| Formula | Symmetry | Method | Computed bandgap energy [eV] | experiment |
|---|---|---|---|---|
| SnZr15Ca16O48 | P-1 | r²SCAN0 | 6.93 | - |
| Zn16Mg7CaAs16 | C2/m | B3LYP | 0.99 | - |
| silicon monotelluride (SiTe) | R3m | HSE06 hybrid DFT | 0.18 | SiTe (amorphous): optical gap = 1.24 eV (mobility edge to mobility edge transition, pump-probe reflectivity) |
| CdYCsSe3 | Cmcm | HSE06 hybrid DFT | 3.10 | optical gap = 2.54 eV (for light along the 11.1 Å axis, at an unstated temperature, by optical absorption, on a single crystal) |
| Zr3Gd4O12 | P-1 | HSE06 hybrid DFT | 5.75 | - |
| Ag2BeSiTe4 | I-42m | HSE06+D3 | 0.88 | - |
| Cu2HgSnTe4 | I-4 | HSE06 hybrid DFT | 0.35 | - |
| AgZnPO4 | P63 | HSE06 hybrid DFT | 3.76 | - |
| Sr2GeSe4 | Ama2 | evGW0 | 3.59 | band gap = 2.0 eV (optical) |
| Sn8MnBa15Te24 | P1 | HSEsol | 2.04 | - |
| Ta6Ca4O19 | I23 | r²SCANh | 4.16 | - |
| AgLa5S8 | I-4 | r²SCANh | 2.49 | - |
| WHf16Zn15O48 | P1 | HSE06 hybrid DFT | 1.72 | - |
| Zn15CaSi16As16P16 | C2 | r²SCANh | 1.93 | - |
| Al7Ag4 | C2/m | r2SCAN meta-GGA | 0.00 | - |
| ordered Hg0.2Cd0.8S | I-4 | HSE06+D3 | 1.82 | - |